Computed values

When rock salt NTi (biaxially strained by +2% in the (110) plane, cell otherwise fixed) is calculated with GFN1-xTB (tight binding), the total energy per atom referenced to zero strain is 12.60 meV/atom and the mean in-plane stress σ∥ (positive = tensile) is 9.896 GPa. When monoclinic Ge₂IrNi₃Si₂ (Pm) ((001)-plane biaxial strain: +3%) is calculated with DFT-PBEsol, the volume per atom is 13.5 Å3/atom. When monoclinic ordered PtSSe₀.₅Te₀.₅ (Cm) (-3% strain applied along the [010] axis) is calculated with PBE+D3(BJ), the d_max from S to its first coordination shell is 2.495 Å and the mean strain normal to the load axis is 1.371 %. When CuPt-ordered In2PAs (R3m) is calculated with GFN1-xTB (tight binding), the frequency of the lowest Γ-point optical mode (negative values denote imaginary frequencies) is 28.90 cm^-1. We ran PET-OMat-S (machine-learned potential) on VNi5Co4 (P4/mmm) and found that its elastic constant C11 is 159.2 GPa, its elastic constant C12 is 251.7 GPa, its elastic constant C13 is 138.3 GPa, its elastic constant C33 is 319.5 GPa and its elastic constant C44 is 104.3 GPa. When monoclinic intermetallic Ti₂TaCo₃ (Cm) (-2.4% strain applied along the [001] axis) is calculated with DFT-r2SCAN, the density of states within about 0.4 eV of the Fermi energy is 0.871 states/eV per atom, the total energy per atom referenced to zero strain is 2.212 meV/atom and the uniaxial stress σ (positive in tension) is -2.060 GPa. We ran HSE06@PBE on monoclinic ordered K₀.₅Na₀.₅Pt₂Se₁.₅S₁.₅ (Cm) ((001)-plane biaxial strain: -1.6%) and found that its calculated band-gap energy is 1.83 eV. We ran DFT-PBEsol on TiPt3Si3Ge (Pm) (remark: doubtful: it includes the strain energy of another functional's geometry) and found that its formation energy is -0.61 eV/atom. We ran PET-OMat-S (machine-learned potential) on cubic iron aluminum boride (Fe₃AlB) (Pm3̄m) and found that its bulk modulus B is 168 GPa. We ran WC on Sc4HfGeSi2O14 (Cm) (remark: doubtful: it includes the strain energy of another functional's geometry) and found that its formation energy is -3.13 eV/atom. When a two-dimensional structure of ordered Hf₀.₇₅Ti₀.₂₅S₂ (in-plane εxx = εyy = -2%) is calculated with DFT-r2SCAN, the ionization potential (IP) is 6.40 eV. When orthorhombic tantalum oxide (Ta₂O₅) (Cmmm) (relaxed from Cmmm) is calculated with DFT (LDA), the volume per atom is 13.6 Å3/atom. Experimentally, Ta2O5 (Pmmm) has a volume of 12.73 Å³/atom (diffraction). When monoclinic ordered Ga₁.₅Al₁.₅Sb₁.₅As₀.₅Bi (Cm) (under an applied pressure of 4.5 GPa) is calculated with DFT-HSE06, the calculated minimum vertical band gap is 1.240 eV. We ran DFT-PBEsol on trigonal LiSbSe₂ (P3m1) and found that its formation energy is -0.53 eV/atom. We ran WC on cubic intermetallic AgCuPdBi (F4̄3m) and found that its density of states within about 0.2 eV of the Fermi energy is 0.267 states/eV per atom and its avg. Fermi velocity vF is 7.981 10⁵ m/s. We ran DFT-HSE06 on HfZr2SnO8 (Pmm2) and found that its calculated minimum vertical band gap is 3.901 eV.